DFT results

At the HSE06@PBE level, potassium hexafluoroplatinate(IV) (K2PtF6) (space group P-3m1, No. 164) shows a calculated smallest direct gap of 4.762 eV.

According to rVV10, Sr3SiO (space group Imma) (+1% biaxial strain in the (100) plane, other dimensions held) (remark: doubtful: the gap is so narrow that the bands may be crossed or inverted) has a calculated smallest direct gap of 0.131 eV. Measurements on unstrained Sr3SiO (Pnma) find a band gap of 0.84 eV (powder, diffuse reflectance).

According to DD-RSH-CAM, In2SnCl4 (space group C2/m, No. 12) has a calculated smallest direct gap of 3.440 eV.

At the HSE06+D3 level, Se (space group Cmme) shows a calculated smallest direct gap of 1.383 eV. In the lab, Se (P3221) shows a smallest direct gap of 1.95 eV (at an unstated temperature).